{"compound": "B20 RuSi", "expt.": "density = 8.25 g/cm³ (FeSi type), a = 4.703 Å (FeSi type)", "method": "PBEsol", "density [g/cm³]": 8.314, "mean distance to the nearest neighbour [Å]": 2.380, "lattice constant a [Å]": 4.690, "mean distance from the Ru site to its 4 nearest neighbours [Å]": 2.404}
{"compound": "AlB2-type TaB2", "method": "PBE", "remark": "without LO-TO splitting", "top optical phonon [cm-1]": 791}
{"compound": "ScAlN2", "space_group": "P-4m2", "system": "+1.5% biaxial strain in the (100) plane", "method": "LDA", "mean electron mass [m_e]": 0.62}
{"compound": "rock salt BaS", "method": "PBE", "shear modulus (Hill average) [GPa]": 24.50, "Young's modulus (Hill average) [GPa]": 61.51, "elastic constant C11 [GPa]": 90.52, "elastic constant C12 [GPa]": 17.63, "elastic constant C44 [GPa]": 18.68}
{"compound": "NiHfGe", "space_group": "F-43m, #216", "system": "on the lattice of HfNiSn", "method": "HSE06", "computed band gap [eV]": 0.6}
{"compound": "AuPd2InSn2", "space_group": "P-3m1", "method": "PET-MAD-S 1.6 (machine-learned potential)", "volume [Å³/atom]": 20}
{"compound": "Mg2PbN2", "space_group": "P-3m1, #164", "method": "PBEsol", "remark": "without LO-TO splitting", "top optical phonon [cm-1]": 464}
{"compound": "hcp Ag", "method": "SCC-DFTB (tight binding)", "remark": "without LO-TO splitting", "top optical phonon [cm-1]": 108}
{"compound": "beta-CdH2O2", "expt.": "CdH2O2 (Cm): volume = 9.85 Å³/atom (diffraction)", "method": "PBE+D3(BJ)", "volume [Å³/atom]": 10}
{"compound": "chalcopyrite-type LiPN2", "method": "PBE", "hole mass (harmonic mean over directions) [m_e]": 1.246}
{"compound": "CsCl-type AlIr", "method": "r²SCAN", "electron-phonon coupling constant λ": 0.098, "electrons' mean free path at 300 K [nm]": 122.6}
{"compound": "TaVMoP3", "space_group": "P3m1", "method": "r²SCAN", "bulk modulus [GPa]": 205}
{"compound": "Mg2CaSbAs", "space_group": "P-3m1, #164", "system": "2 + 2 superlattice", "method": "PBEsol", "bulk modulus [GPa]": 47}
{"compound": "α-GeTe", "system": "+2% biaxial strain in the (0001) plane", "expt.": "unstrained GeTe (Fm-3m): volume = 27.27 Å³/atom (diffraction)", "method": "r²SCAN", "volume [Å³/atom]": 28}
{"compound": "ordered Ta0.5Nb0.5C", "space_group": "P4/mmm, #123", "method": "BLYP", "remark": "doubtful: it includes the strain energy of another functional's geometry", "energy of formation [eV/atom]": -0.6}
{"compound": "B1 LaP", "method": "PBEsol+SOC", "remark": "doubtful", "density of states within about 0.2 eV of the Fermi level [states/eV per atom]": 0.110}